SrTlSCl (R3m) was studied in LDA, where its computed width of the largest electronic gap close to E_F equals 2.488 eV and its computed HOMO-LUMO gap equals 2.488 eV.
Within mBEEF, cesium nickel fluoride (R3m) is found to have a largest atomic spin magnetic moment of 1.737 μ_B. Experimentally, CsNiF3 (P63/mmc) has an ordered moment of 2.26 μB (for Ni, neutron diffraction).
Within PBEsol, A15 Nb3Pt (Pm-3n) (remark: doubtful: the average over energy may be far from the value at the Fermi level itself, and can even change the other way) is found to have an electronic DOS in a window of about ±0.4 eV centered on the Fermi energy of 1.087 states/eV per atom.
BaSrCdPBi (Cmc21) was studied in r²SCAN, where its electron effective mass m* equals 0.13 m₀.
Within rMS-RPBEl, a CaMg5Ag2(100) slab (Immm) (9.0 Å thick film) (remark: doubtful: it includes the strain energy of another functional's geometry) is found to have a surface energy of 0.73 J/m2.
A neutral S vacancy (site 2 of 6) in Hf3Zr2S6Se4 (P3m1) (45-atom cell) was studied in r2SCAN+D3(BJ), where its average nearest-neighbor outward relaxation at the defect site equals 0.311 Å and its displacement d_max of the most displaced host atom equals 0.328 Å.
TiV2Mn (Immm) was studied in mBEEF, where its electronic DOS in a window of about ±0.4 eV centered on the Fermi energy equals 0.969 states/eV per atom.
barium triselenide (Cmcm) was studied in r²SCAN, where its average volume per atom equals 34.3 Å³/atom. In the lab, BaSe3 (P-421m) shows a volume of 28.15 Å³/atom (diffraction).
A neutral Se vacancy (7-fold site) in Cs2SrPb2Se4 (C2/m) (27-atom supercell, elemental reference states) was studied in r²SCAN, where its ΔE_f equals 2.80 eV.
A La dopant on an Y site in Mg7Y3Ru (P63/mmc) (1 in every 12 substituted) was studied in r2SCAN+SOC (remark: doubtful: it includes the strain energy of another functional's geometry), where its substitution energy E_sub equals 0.08 eV.
Yb2Au2Pb (P4/mbm) was studied in PBEsol (remark: doubtful: the average over energy may be far from the value at the Fermi level itself, and can even change the other way), where its electronic DOS in a window of about ±0.4 eV centered on the Fermi energy equals 4.693 states/eV per atom.
Within HSE03, the (010) surface of LaRu2B2 (Fddd) (4.5 Å film) is found to have an electronic DOS in a window of about ±0.2 eV centered on the Fermi energy of 0.504 states/eV per atom.
The (100) surface of TiSi (Cmmm) (12.6 Å film) was studied in HSE06 (remark: doubtful: it includes the strain energy of another functional's geometry), where its surface energy equals 1.69 J/m2.
Within HSE03, Cd substituting for Al (next to 6 Ni) in ZrNiCuAl (P-3m1) (1 in 8) is found to have an electronic DOS in a window of about ±0.4 eV centered on the Fermi energy of 0.476 states/eV per atom.
Zr3In (P63/mmc) was studied in MACE-MPA-0 (machine-learned potential), where its modulus of rigidity (Hill average) equals 35.92 GPa, its isotropic Young's modulus in the Voigt–Reuss–Hill (VRH) scheme equals 96.00 GPa, its single-crystal elastic constant C11 equals 134.7 GPa, its single-crystal elastic constant C12 equals 88.76 GPa, its single-crystal elastic constant C13 equals 62.48 GPa and its single-crystal elastic constant C33 equals 184.1 GPa.
A neutral Ba vacancy (site 1 of 2) in Ba3FeTa2O9 (P-3m1) (simulation box of 30 atoms) was studied in PBEsol, where its electronic DOS in a window of about ±0.4 eV centered on the Fermi energy equals 0.033 states/eV per atom, its spin polarisation of the electronic states near the Fermi level equals 12.14 %, its total magnetization of the cell equals 10 μ_B and its largest atomic spin magnetic moment equals 3.849 μ_B.
Within PET-MAD-S 1.6 (machine-learned potential), a neutral Ti vacancy (site 3 of 5) in ordered Zr0.25Ti1.75C (Pm) (36-atom supercell, elemental reference states) is found to have a ΔE_f of 4.62 eV.
Within HSE06, ordered HgSe0.125S0.375Te0.5 (C2) (remark: doubtful: it includes the strain energy of another functional's geometry) is found to have an energy relative to the composition-weighted average of Hg2SeTe and Hg2STe in their I-42d forms of 0.777 meV/atom.
BaSrCaTcO6 (I-4) was studied in LDA (remark: doubtful: it includes the strain energy of another functional's geometry), where its energy relative to the composition-weighted average of Ba2CaTcO6 and Sr2CaTcO6 in their I4/m forms equals 8.269 meV/atom.
Within r²SCAN, PdAsO4 (I41md) is found to have a lattice constant a of 6.513 Å and a cell parameter along the c axis of 5.957 Å.
A Mg dopant on a Tl site in GdTlSe2 (R-3m) (1 in every 7 substituted) was studied in r²SCAN, where its computed width of the largest electronic gap close to E_F equals 1.023 eV and its computed HOMO-LUMO gap equals 0.000 eV.
Within PET-OMAD-S (machine-learned potential), In substituting for Ge (4-fold site) in Sr2Pt4AlGe3 (P-4m2) (1 in 12) is found to have a substitution energy E_sub of 0.41 eV.
Within PBEsol, a Ti4CoAg(101) slab (P4/mmm) (11.3 Å thick film) is found to have a work function φ of 3.30 eV.
Within HISS, K2HgSnSe4 (I-42m) is found to have a computed width of the largest electronic gap close to E_F of 2.770 eV and a computed HOMO-LUMO gap of 2.770 eV. In experiments on K2HgSnSe4 (tetragonal), the band gap is 2.01 eV.
Within PBEsol, a HfZr2Cu(110) slab (P4/mmm) (6.7 Å thick film) is found to have an electronic DOS in a window of about ±0.2 eV centered on the Fermi energy of 1.504 states/eV per atom.
Ba3FeSb2O6 (P-3m1) was studied in PBEsol (remark: not the ground state), where its speed of sound (shear waves, polycrystal) equals 2.350 km s⁻¹ and its elastic Debye temperature θ_D equals 307.0 K.
Within PBEsol, a Ge dopant on a N site (site 1 of 2) in zinc nitride (Ia-3) (1 in every 16 substituted) is found to have a total magnetization of the cell of 0.933 μ_B and a largest atomic spin magnetic moment of 0.201 μ_B.
Within EV93, ordered Cu2Hf0.5Zr0.5Te3 (Cm) is found to have an electronic DOS in a window of about ±0.4 eV centered on the Fermi energy of 0.109 states/eV per atom.
Within PBEsol, Sc6ZnBi2 (P-62m) is found to have an electronic DOS in a window of about ±0.2 eV centered on the Fermi energy of 1.547 states/eV per atom, a modulus of rigidity (Hill average) of 43.73 GPa, an isotropic Young's modulus in the Voigt–Reuss–Hill (VRH) scheme of 109.1 GPa, a single-crystal elastic constant C11 of 135.2 GPa, a single-crystal elastic constant C12 of 48.97 GPa and a single-crystal elastic constant C13 of 46.39 GPa.
N substituting for S (site 1 of 2) in Hf3ZrS2Se6 (P3m1) (1 in 8) was studied in r2SCAN+D3(BJ) (remark: doubtful), where its substitution energy E_sub equals 1.78 eV.
A Cd dopant on a Ga site (site 1 of 4) in InGa4BP6 (P1) (1 in every 8 substituted) was studied in HSE06, where its computed width of the largest electronic gap close to E_F equals 0.974 eV and its computed HOMO-LUMO gap equals 0.000 eV.
Within PBEsol+DMFT, a Ta4CoSi(100) slab (I422) (6.1 Å thick film) is found to have a largest lasting magnetic moment of any d shell in the paramagnetic regime of 0.149 μ_B, a largest instantaneous d-shell magnetic moment of 1.442 μ_B and a m*/m_band of 1.057.